First-principles data

Crystal, Space group, Case, experiment, Theory, Mean atomic volume [A^3/atom]
Ca3SeF4, R-3m, -, -, DFT-r2SCAN, 16.5
MnHfN2, I41/amd, -, -, DFT-r2SCAN, 11.3
Zr6SnSi2, #190, -, -, DFT-r2SCAN, 20.9
MgSn2Sb2, #164, ISPIN = 1, -, r2SCAN+rVV10, 30.7
Y3ScP4, #160, -, -, DFT-r2SCAN, 23.8
BaTe, #71, -, BaTe (Fm-3m): volume = 42.62 Å³/atom (diffraction), r2SCAN+rVV10, 39.2
NiCo3S4, P-42m, -, -, r2SCAN+rVV10, 16.2
Sr3GaO2, #59, -, -, DFT-r2SCAN, 21.4
ordered CuTe0.2S0.8, #7, -, -, DFT-r2SCAN, 18.4
Ta6GeBi, #129, -, -, DFT-r2SCAN, 19.4
MgTiNb2, P-3m1, -, -, DFT-r2SCAN, 18.8
Cu5InTe4, #1, -, -, r2SCAN+rVV10, 23.2